DFT-PBEsol gives wurtzite-stannite Cu2CdSiSe4 (shear strain of +4.5% between the [100] and [001] directions) a frequency of the lowest Γ-point optical mode (negative values denote imaginary frequencies) of 38.27 cm-1. DFT-PBEsol predicts that VPd2 (#71) (under uniaxial strain of -0.8% in the [001] direction) has a frequency of the lowest Γ-point optical mode (negative values denote imaginary frequencies) of 141.1 cm-1. DFT-HSE06 gives Ca2ScO3Cl (#129) a calculated E_gap of 5.4 eV. DFT-r2SCAN gives GaAl4N5 (Immm) (+3% uniaxial strain along [010]) a longest center-to-vertex distance in the Ga coordination polyhedron of 2.098 Å and an average transverse strain of -0.813 %. DFT-PBEsol gives cesium hexafluorobromate (CsBrF6) (#166) (+1.5% (11-20) biaxial strain) (remark: without LO-TO splitting) a highest optical phonon frequency at Γ of 553 cm-1. Experimentally, unstrained CsBrF6 (R-3) has a highest zone-centre phonon of 562 cm⁻¹ (powder, Raman). r2SCAN+D3(BJ) gives Ba3SeTe2 (#71) a calculated E_gap of 2.0 eV. rev-vdW-DF2 gives orthorhombic SiS2 (Ibam) (+5.4% shear strain between [100] and [010]) an energy difference ΔE with respect to the unstrained lattice of 2.684 meV per atom and a shear stress τ of 0.659 GPa. DFT-r2SCAN predicts that Ba2GaSn (#38) (remark: doubtful) has a bulk resistivity at room temperature of 295 micro-ohm cm. PBEsol+D3 gives CsLiTeBr6 (#149) a stiffness matrix element C44 of 4.64 GPa, a frequency of the highest optical mode at Γ in the computed cell of 302.4 cm-1, an isotropic Poisson ratio (VRH) of 0.386, a longitudinal sound velocity v_l (polycrystalline) of 2.225 km s⁻¹, a transverse sound velocity v_t of the polycrystalline aggregate of 0.959 km s⁻¹ and a Debye temperature Θ_D from the average sound velocity of 97.40 K. MS2 predicts that L10 NbIr has a volume per atom of 16 Å³ per atom. In experiments on it, the volume is 15.67 Å³/atom (diffraction). DFT-r2SCAN predicts that Mg2HfZrN4 (#10) (+3.6% (010) biaxial strain) has a volume per atom of 12 Å³ per atom. r2SCAN+D3(BJ)-ATM gives Ca2MgTeS2 (C2/c) a calculated E_gap of 2.6 eV. RS-DDH predicts that BaSrScNbO6 (#8) has a calculated direct band gap of 4.874 eV. MACE-MPA-0+D3(BJ) (machine-learned potential) predicts that La2Zr2O5Te2 (#139) (at a pressure of 12 GPa) has a volume per atom of 18 Å³ per atom. DFT-PBEsol predicts that VMoN (#129) has an E_f of -0.8 eV atom⁻¹. DFT-HSE06 gives Zn5Se3Te2 (C2/m) (on the lattice of Sn5Se3Te2) a calculated E_gap of 1.3 eV. DFT (LDA) predicts that Ba3In2As2P2 (#5) (remark: doubtful: it includes the strain energy of another functional's geometry) has a formation energy referenced to the C2/c phases of Ba3In2P4 and Ba3In2As4 of 3.626 meV per atom. mBEEF gives BaSrLaTaO6 (#8) (remark: doubtful) a hole conductivity effective mass (directional harmonic mean) of 4.063 m_0. DFT-r2SCAN predicts that W2GaSi3 (#99) has an out-of-plane (c-axis) ρλ product of 46.33 10⁻¹⁶ Ω m². DD-RSH-CAM gives Cd2ZnSe3 (#36) (cell parameters taken from Cd2ZnS3) a calculated E_gap of 2.8 eV. In experiments on unstrained Cd2ZnSe3 (alloy, P63mc), the band gap is 1.99 eV (295 K, photoluminescence). DFT-r2SCAN predicts that MgCd3Hg2Se2Te4 (P1) has an effective mass of electrons of 0.08 m_0. SCAN predicts that HfGe (#62) (remark: doubtful: it includes the strain energy of another functional's geometry) has an E_f of -0.7 eV atom⁻¹. HSE06+D3(BJ) predicts that WTiMoS6 (#156) has a volume per atom of 17 Å³ per atom. DFT-PBEsol gives hexagonal zinc telluride (#186) (+2.4% (10-10) biaxial strain) (remark: doubtful) a static k value of 12. In the lab, unstrained ZnTe (cubic, F-43m) shows a static permittivity of 10.4 (300 K).